Simulation summary

Formula & Space group & Method & Result & expt. \\
\hline
NdIr₄B₄ & P4₂/n & r2SCAN+rVV10 & density 13.74 g/cc; signed distance to the hull of all other phases (positive above) -33 meV/atom; DOS at the Fermi level 0.25 per eV per atom & - \\
Na₃AgBr₄ & Pm3̄m & r2SCAN+rVV10 & E_f -1.45 eV per atom & - \\
NaY₂Po₃ & P3̄m1 & linear response in PBEsol & electron-phonon mass enhancement parameter λ 0.37 & - \\
TlCu₂Te₂ & I4/mmm & r2SCAN+rVV10 & density 8.03 g/cc; signed distance to the hull of all other phases (positive above) -28 meV/atom; atomisation energy per atom 3.31 eV per atom; DOS at the Fermi level 0.33 per eV per atom & - \\
Rb2SeCl6 & Fm-3m & DD-RSH-CAM with spin-orbit coupling & offset of the lowest direct gap above the band gap calculated with DD-RSH-CAM 0.29 eV & - \\
CaPd₂H & Fd3̄m & DFT-r2SCAN & calculated energy band gap 0.00 eV & - \\
Li₂NiSi & F4̄3m & DFT-r2SCAN & E_f -0.34 eV per atom & - \\
sodium bismuth tungstate & I4̄ & DFT-HSE06 & calculated direct gap E_g^dir 4.70 eV & NaBiW2O8 (alloy, I41/a): band gap = 3.6 eV (10 K, optical transmission) \\
NbRh₃ & Pm3̄m & PBEsol, at 300 K with vibrations & vibrationally corrected PBEsol equilibrium volume at 300 K 14.32 Å^3/atom & volume = 14.43 Å³/atom (diffraction) \\
CaIrO3-type sodium magnesium fluoride & - & DFT-HSE06 & calculated direct gap E_g^dir 9.26 eV & - \\
matlockite-type barium fluorobromide & - & the Bethe-Salpeter equation (on r2SCAN's bands) & lowest singlet exciton binding energy from the Bethe–Salpeter equation 0.625 eV; splitting between the lowest singlet and the lowest bright exciton 376 meV; exciton singlet–triplet splitting 109.7 meV & - \\
SrSiH & R3̄m & DFT-r2SCAN & density 3.25 g/cc; signed distance to the hull of all other phases (positive above) 32 meV/atom; atomisation energy per atom 3.44 eV per atom; DOS at the Fermi level 0.17 per eV per atom & - \\
vanadium pentoxide & C2 & DFT-r2SCAN & net magnetization 0.00 μ_B/atom & - \\
Hf₂NCl₂ & P3̄m1 & r2SCAN+rVV10, from the Fermi surface & average plasma frequency 4.56 eV & - \\
Mg₂PtCd & Fm3̄m & DFT-PBE & cell volume per atom 18.0 Å^3/atom & - \\
LiCuS & Cmme & DFT-HSE06 & calculated energy band gap 2.37 eV & LiCuS (phase not stated): optical gap = 2.5 eV (assuming forbidden direct transition, sputtered film, optical transmission and reflection) \\